How well do first-principles methods describe beta-Ta (P42/mnm)?

Lattice constant a
- calculated, DFT (PBEsol): 10.12 Å
- calculated, DFT (PBE): 10.24 Å
- expt.: 10.194 Å (tetragonal beta-uranium type, X-ray diffraction)

Density
- calculated, DFT (PBEsol): 16.63 g/cm³
- calculated, r2SCAN meta-GGA: 16.3 g/cm³
- calculated, DFT (PBE): 16.09 g/cm³
- expt.: 16.326 g/cm³ (β)

Lattice constant c
- calculated, DFT (PBE): 5.336 Å
- calculated, DFT (PBEsol): 5.28 Å
- expt.: 5.313 Å (β)